{"compound": "hexagonal MgKAs(112̄0) slab", "space_group": "#186", "system": "4.5 Å slab", "method": "PBEsol", "computed minimum direct band gap [eV]": 1.029}
{"compound": "columbite-type tin dioxide(001) slab", "system": "5.3 Å slab", "observed": "SnO2 (Pbcn): band gap = 3.74 eV (film, optical transmission)", "method": "HSE06@PBE", "computed minimum direct band gap [eV]": 2.158}
{"compound": "cubic ScKRb₂H₆", "space_group": "#225", "method": "HSE03", "computed minimum direct band gap [eV]": 4.085}
{"compound": "tetragonal AlIn₂As₃(100) slab", "space_group": "#119", "system": "6.3 Å slab", "method": "HSE06@PBE", "computed minimum direct band gap [eV]": 1.446}
{"compound": "4H-silicon carbide", "space_group": "#186", "observed": "SiC (3C, F-43m): smallest direct gap = 6.0 eV (298 K)", "method": "r2SCAN", "computed minimum direct band gap [eV]": 3.785}
{"compound": "ZrSiO4", "space_group": "I-4m2", "system": "(100) surface, 3.8 Å film", "method": "HSE06@PBE", "computed minimum direct band gap [eV]": 5.753}
{"compound": "trigonal PtRb₂C₂(112̄0) slab", "space_group": "#164", "system": "8.2 Å slab", "method": "PBEsol", "computed minimum direct band gap [eV]": 0.522}
{"compound": "SiO2", "space_group": "Cc", "observed": "SiO2 (P42/mnm): optical gap = 8.75 eV (single crystal, 290 K, optical absorption threshold)", "method": "LDA", "computed minimum direct band gap [eV]": 5.378}
{"compound": "monoclinic Bi₂Sb₄Se₆Te₃", "space_group": "#12", "system": "free-standing 2D crystal, thickness 1 layer", "method": "PBE+D3(BJ)", "computed minimum direct band gap [eV]": 1.137}
{"compound": "tetragonal PbMgO₂", "space_group": "#99", "method": "HSE06@PBE", "computed minimum direct band gap [eV]": 2.661}
{"compound": "monoclinic AlGa₃N₃P", "space_group": "#8", "method": "r²SCAN+rVV10", "computed minimum direct band gap [eV]": 0.428}
{"compound": "monoclinic KSbSe₂(001) slab", "space_group": "#13", "system": "18.8 Å slab", "method": "HSE06@PBE", "computed minimum direct band gap [eV]": 1.702}
{"compound": "tetragonal γ-lithium aluminate", "method": "HSE06@PBE", "computed minimum direct band gap [eV]": 6.298}
{"compound": "rock-salt RbBr", "space_group": "Fm-3m", "system": "(110) surface, 14.5 Å film", "observed": "bulk RbBr (rocksalt, Fm-3m): band gap = 7.4 eV", "method": "PBE0@PBE", "computed minimum direct band gap [eV]": 5.697}
{"compound": "monoclinic Ga₆PAs₅", "space_group": "#8", "method": "PBE", "computed minimum direct band gap [eV]": 0.369}
{"compound": "tetragonal zinc thiogallate(101) slab", "space_group": "#121", "system": "13.9 Å slab", "method": "HSE06+D4", "computed minimum direct band gap [eV]": 3.105}